Simulation summary

W3Nb2C2N3 (P-6m2), B_C defect, site fraction 1/8 by r2SCAN+rVV10 -> density of states N(E) averaged over approximately E_F ± 0.4 eV 0.259 states/eV per atom
AgIrSi2 (Pmn2_1) by PBEsol -> unit cell dimension a 3.568 Å, unit cell dimension b 5.584 Å, lattice constant c 6.068 Å
GaAl7N8 (Pmm2), neutral H interstitial, 32-atom cell, from the pure elements by LAK (remark: doubtful: it includes the strain energy of another functional's geometry) -> E_f 3.96 eV
AuGe2, (311) film, about 8 Å thick by vdW-DF-cx (remark: doubtful) -> density of states N(E) averaged over approximately E_F ± 0.2 eV 0.339 states/eV per atom
Ti4CN3 (C2/m) by SevenNet-0 (machine-learned potential) -> volume per atom 9.7 Å³ per atom
InAlZnO4 (R3m), (11-20) surface, 6.6 Å film by PBE+D3 -> electron affinity (EA) 4.58 eV
Sn2CuPt (10-10) (P-3m1), slab thickness = 3.5 Å by LDA (remark: doubtful: the k-mesh, or the interpolation on it, may be too coarse) -> density of states N(E) averaged over approximately E_F ± 0.2 eV 0.421 states/eV per atom
BiSbSeTe2 (R3m), sheet, 3 layers by RPBE+D3 (remark: doubtful) -> ionization potential 4.72 eV
CuAu-ordered Ga2PAs (P-4m2) by PBE0@PBE -> computed widest gap in the density of states around E_F 2.489 eV, computed HOMO-LUMO gap 2.489 eV [experiment: Ga2PAs (alloy, F-43m): band gap 2.0 eV (300 K)]
In2PSb (P3m1), (11-20) surface, 8.9 Å film by PBE -> ionization potential 4.94 eV
ordered InAs0.5Sb0.5 (11-20) (P3m1), slab thickness = 8.9 Å by PBEsol -> ionization potential 4.94 eV
KCs2TeH (P4/mmm) by PBE0 -> computed energy band gap 3.09 eV
TiNbN2 (I41/amd), (001) surface, 8.6 Å film by LDA -> density of states N(E) averaged over approximately E_F ± 0.2 eV 0.478 states/eV per atom
TiHfC (Cmmm), Ag_Ti defect, site fraction 1/8 by r2SCAN -> density of states N(E) averaged over approximately E_F ± 0.4 eV 0.532 states/eV per atom
YAuSn (P63mc) by r2SCAN -> density of states N(E) averaged over approximately E_F ± 0.2 eV 0.116 states/eV per atom
AlGaInN3 (P3m1), Cd_Al defect, site fraction 1/4 by WC (remark: doubtful) -> total spin magnetic moment of the cell 0.283 μB, maximum atom-resolved spin moment 0.021 μB